TiHgTl2Te4 [I-42m] | r2SCAN+rVV10 | net spin moment 0.00 μB per atom
PbAu2Ca2Sr4 [Immm] | r2SCAN meta-GGA | cell volume per atom 34.9 Å^3/atom
MgCrAs2 [I-42d] | GGA-PBE | cell volume per atom 24.4 Å^3/atom
TiLaO3 [Imma] | r2SCAN meta-GGA | cell volume per atom 12.4 Å^3/atom; vs measured: TiLaO3 (Pm-3m): volume = 12.05 Å³/atom (diffraction)
Co2Hf2Ta2O11 [P-1] | GGA-PBE | formation energy -2.51 eV atom⁻¹
ZnTl2Br4 [Fd-3m] | r2SCAN+rVV10 | shear modulus G 6.3 GPa | tensile modulus 17.3 GPa
RaB6 [Pm-3m], nonmagnetic calculation | GGA-PBE | cell volume per atom 11.5 Å^3/atom
ScNiSb [Pnma] | GGA-PBE | calculated density 6.80 g/cc | decomposition energy (negative if stable) 144 meV per atom | E_coh 4.61 eV atom⁻¹ | density of states at the Fermi level 0.22 per eV per atom
NiTi [P31m] | r2SCAN meta-GGA | shear modulus G 40 GPa | tensile modulus 110 GPa; vs measured: NiTi (phase not stated): shear modulus = 27 GPa (parent (austenite) phase); NiTi (phase not stated): Young's modulus = 82 GPa (shape memory alloy, 49-51 at.% Ni)
FeF4 [R-3] | r2SCAN+U+rVV10 | calculated density 3.43 g/cc
WCaSr2O6 [P21/c] | GGA-PBE | formation energy -2.81 eV atom⁻¹
NiSe6I2 [P-1] | LAK | theoretical Eg (LAK) 0.64 eV